[r²SCAN] BV2 [P-3m1, No. 164]: ΔEf = -0.23 eV per atom
[PET-OMAD-S (machine-learned potential)] Al3Ru2 [I4/mmm, No. 139]: elastic stiffness c44 = 109.2 GPa, Poisson's ratio (Hill) = 0.271, polycrystalline P-wave velocity = 6.628 km s⁻¹, polycrystalline shear wave velocity = 3.715 km s⁻¹, Debye characteristic temperature from elastic data = 517.9 K
[PET-MAD-S 1.6 (machine-learned potential)] AlC2Ta [R-3m, No. 166]: volume = 10.4 Å³ per atom
[PBEsol] β-tin [I4_1/amd, No. 141], 3 GPa (remark: without LO-TO splitting): highest Γ-point phonon frequency = 146 cm⁻¹ [lab value: Sn (β-Sn, I41/amd): highest zone-centre phonon 126.6 cm⁻¹ (Γ5 mode, zero-pressure value of fit to pressure data, Raman spectroscopy)]
[PBEsol] rock salt lead(II) selenide: Poisson's ratio (Hill) = 0.263, polycrystalline P-wave velocity = 3.358 km s⁻¹, polycrystalline shear wave velocity = 1.904 km s⁻¹, Debye characteristic temperature from elastic data = 206.5 K [lab value: Poisson's ratio 0.29 (300 K, from measured sound speeds, ultrasonic pulse-echo), longitudinal speed of sound 3200 m/s, or 3.2 km/s (300 K, ultrasonic pulse-echo), transverse speed of sound 1750 m/s (300 K, ultrasonic pulse-echo), Debye temperature 138 K (200 K, calorimetric)]
[PBEsol] FeReTi2 [P4/mmm, No. 123]: polycrystalline P-wave velocity = 5.919 km s⁻¹, polycrystalline shear wave velocity = 3.140 km s⁻¹, Debye characteristic temperature from elastic data = 437.0 K
[r²SCAN] BaAlGa [P-6m2]: density of electronic states g(E) within roughly 0.2 eV on either side of the Fermi level = 0.580 states/eV per atom, average band velocity magnitude at EF = 3.344 10⁵ m/s, isotropic shear modulus μ (Hill approximation) = 28.19 GPa, E_Hill = 68.47 GPa, elastic stiffness c11 = 86.25 GPa, elastic stiffness c12 = 28.20 GPa
[PBE] γ-vanadium dihydride, ε_biax = -1.5% in the (001) plane, all other strains zero: product of resistivity and electron mean free path in the ab plane = 7.234 10⁻¹⁶ Ω m², ρ0 × λ (∥ c) = 6.774 10⁻¹⁶ Ω m², E_strain = 4.028 meV per atom, average in-plane stress (tensile positive) = -6.627 GPa
[PBEsol] zinc blende mercuric selenide [F-43m, No. 216], 6 GPa: isotropic shear modulus μ (Hill approximation) = 9.24 GPa, E_Hill = 26.68 GPa, elastic stiffness c11 = 85.49 GPa, elastic stiffness c12 = 77.20 GPa, elastic stiffness c44 = 15.66 GPa, Poisson's ratio (Hill) = 0.444 [lab value: HgSe (F-43m) at ambient pressure: shear modulus 14.8 GPa (isotropic average of measured elastic constants), C12 43.07 GPa (300 K, 10 MHz ultrasonic pulse-echo), C44 22.7 GPa (ultrasonic wave velocities), Poisson's ratio 0.361 (isotropic average of measured elastic constants); HgSe (cubic, F-43m) at ambient pressure: C11 61 GPa]
[LDA] Rb2PbCl6 [Fm-3m]: volume = 26.8 Å³ per atom [lab value: volume 29.63 Å³/atom (diffraction)]
[PBEsol+D3(BJ)] frankdicksonite (barium fluoride): CBM effective mass = 0.48 m₀
[AM05] CNNaO [R3m, No. 160], (11-20) in-plane biaxial strain of -1%: E_strain = 0.805 meV per atom, average in-plane stress (tensile positive) = -0.614 GPa